Simulation summary

Crystal; Symmetry; Case; experiment; Method; Remark; Result
Ag2HgI4; I-4; +1.2% biaxial strain in the (001) plane; unstrained Ag2HgI4 (I-4): volume 36.01 Å³/atom (diffraction); DFT-PBE; -; atomic volume 40.7 A^3/atom
beta-Ge3N4; -; +2% biaxial strain parallel to (0001), zero out-of-plane strain; -; PBE0@PBE; -; calculated band-gap energy 3.31 eV
Au6BSi2; #189; -; -; DFT-PBE; -; "theoretical density 13.37 g/cm3; mean nearest-neighbour distance 2.504 Å; lattice parameter a 8.002 Å; unit cell dimension c 2.797 Å; mean first-shell distance ⟨R⟩ for the Au site 2.964 Å"
4H-SZn; #186; initial space group P63mc; volume 19.81 Å³/atom (4-layer polytype, diffraction); DFT-PBEsol; -; atomic volume 19.2 A^3/atom
ZnCo2S4; Fd-3m; +1.2% biaxial strain in the (110) plane; -; DFT-PBEsol; -; atomic volume 15.5 A^3/atom
Ag3FBr2; P-3m1; -; -; DFT-PBE; without LO-TO splitting; highest Γ-point phonon frequency 169 cm^-1
Al2Ga3InN6; #156; (0001) plane strained biaxially by -0.75%; -; DFT-PBEsol; -; out-of-plane strain normal to (0001) 0.402 %
CoHf2Ni3Si4; #21; -; -; MACE-MPA-0 (machine-learned potential); -; lowest optical phonon frequency at Γ (imaginary shown as negative) 75.15 cm^-1
CoNiAl2; P2/m; -1.5% biaxial strain in the (010) plane; -; MACE-MPA-0 (machine-learned potential); -; "strain-induced change in total energy 4.835 meV per atom; mean in-plane normal stress in the tension-positive convention -4.244 GPa"
PbLaAlO4; I4mm; -; -; SevenNet-l3i5 (machine-learned potential); -; "elastic constant C44 30.50 GPa; ν_H 0.349; aggregate compressional wave velocity V_P 5.094 km/s; polycrystalline shear wave velocity 2.455 km/s; Debye temperature from elastic constants 346.5 K"
ordered Ba0.5Sr0.5TiO3; #123; uniaxially strained by -1.5% along [001]; -; DFT-PBEsol; -; atomic volume 12.1 A^3/atom
V5B2Si; I4/mcm; +2% biaxial strain in the (001) plane; unstrained V5B2Si (I4/mcm): volume 11.38 Å³/atom (diffraction); DFT-PBEsol; -; atomic volume 11.3 A^3/atom
MgO2Sn; #74; -; -; PBE+D3(BJ); -; "theoretical density 4.429 g/cm3; mean nearest-neighbour distance 2.058 Å; lattice parameter a 5.530 Å; lattice constant b 5.578 Å; unit cell dimension c 8.509 Å; mean Mg-site bond distance (CN = 4) 2.003 Å"
Au2InSn; #99; under 4 GPa pressure; -; DFT-r2SCAN; -; "density of states N(E) averaged over approximately E_F ± 0.2 eV 0.303 states/eV per atom; ⟨v_F⟩ 10.94 10⁵ m/s"
InN3Sc2; #71; (001) plane strained biaxially by +1.2%; -; DFT-PBEsol; without LO-TO splitting; highest Γ-point phonon frequency 541 cm^-1
BInN2; #155; under 12 GPa pressure; -; rev-vdW-DF2; -; density of states N(E) averaged over approximately E_F ± 0.4 eV 0.116 states/eV per atom
MgZnO2; R-3m; -; Mg0.5Zn0.5O (alloy): band gap 4.5 eV (film); HSE06@PBE; -; calculated band-gap energy 4.75 eV
CoCuNb; #74; uniaxially strained by +1.2% along [001]; -; SevenNet-0 (machine-learned potential); -; atomic volume 13.2 A^3/atom
CeO3Sr; #156; (0001) plane strained biaxially by -3%; -; PBEsol+U; -; calculated direct band gap 2.488 eV
Co2NbTi; #123; -; -; DFT-PBE; without LO-TO splitting; highest Γ-point phonon frequency 281 cm^-1
GaGe2SbTe5; #156; -; -; rVV10; -; "lattice parameter a 4.272 Å; unit cell dimension c 17.07 Å; theoretical density 6.001 g/cm3; mean nearest-neighbour distance 2.965 Å"
Si4TaTi3; #47; -; -; DFT-PBEsol; -; first-shell Si bond distance (max.) 2.896 Å
ordered Sn0.5Ge0.5Sb2Se4; #8; (010) plane strained biaxially by -1.5%; -; DFT-PBEsol; -; "first-shell Sb bond distance (max.) 3.116 Å; out-of-plane strain normal to (010) 0.300 %"
Pb2S6Ti; #164; (0001) plane strained biaxially by -0.75%; -; PBE+D3(BJ); -; atomic volume 21.8 A^3/atom
AlGa3In2Sb6; #156; (0001) plane strained biaxially by +1%; -; rev-vdW-DF2; -; atomic volume 32.1 A^3/atom
MgCd2S3; P3m1; -; -; DFT-PBE; without LO-TO splitting; highest Γ-point phonon frequency 344 cm^-1
Hf2SSe5Zr; #156; +1% strain along the [0001] axis, no transverse cell relaxation; -; rVV10; -; "strain-induced change in total energy 0.327 meV per atom; longitudinal stress in uniaxial tension (+) or compression (−) 0.398 GPa"
FeNi2; #65; (100) plane strained biaxially by -0.75%; unstrained FeNi2 (awaruite, Pm-3m): density 8.1 g/cm³ (natural mineral, specific gravity, minor Co, S and SiO2); DFT-PBE; -; "lattice parameter a 3.566 Å; lattice constant b 10.59 Å; unit cell dimension c 3.531 Å; theoretical density 8.631 g/cm3; mean nearest-neighbour distance 2.490 Å; shortest bond length from Fe to its first coordination sphere 2.486 Å"
ordered In0.375Ga0.375Al0.25N; #8; (100) plane strained biaxially by +3%; -; PBE0+D3(BJ)-ATM; -; calculated direct band gap 2.466 eV
1T-TiSe2; P-3m1; at 3 GPa; -; rSCAN; -; "density of states N(E) averaged over approximately E_F ± 0.2 eV 0.256 states/eV per atom; ⟨v_F⟩ 3.748 10⁵ m/s"
ordered Ca0.5Sr0.5TiO3; #99; -; -; revPBE; -; hole conductivity effective mass (directional harmonic mean) 1.398 m₀
sphalerite SeZn; -; -; highest zone-centre phonon 205 cm⁻¹ (zinc blende, powder, 300 K, Raman scattering); DFT (LDA); without LO-TO splitting; highest Γ-point phonon frequency 217 cm^-1